formula  space group  case  theory  result  experimental value
Ti2AlB6  P6/mmm  -  r2SCAN  bulk modulus 234 GPa  -
wadsleyite (dimagnesium silicate)  -  -  r²SCAN (on a learned potential's structures, which DFT didn't relax again where its forces were small, with any size correction from that potential's own relaxations)  migration barrier for interstitial Cu along the easiest path 1.773 eV  -
MnTa4C2S4  P2/m  -  r²SCAN+rVV10  density 9.26 g/cm³; energy above competing phases 18 meV/atom; cohesive energy 6.92 eV/atom; states at Fermi level 0.26 per eV per atom  -
Hf2TcOs  Fm-3m  (311)-oriented surface  r2SCAN  work function 3.64 eV  -
HfSiS  P4/nmm  -  r2SCAN  volume 16.6 Å³ per atom  volume 16.52 Å³/atom (diffraction)
Sc5Pd2Bi  I4/mcm  -  r2SCAN  shear modulus 22 GPa; Young's modulus 61 GPa  -
Hf4NbN5  I4/m  neutral nitrogen vacancy (V_N)  r2SCAN  change of the net moment by a vacancy 0.00 μB  -
Co3Ga2Ge2  Immm  -  r²SCAN+rVV10  formation energy -0.11 eV per atom  -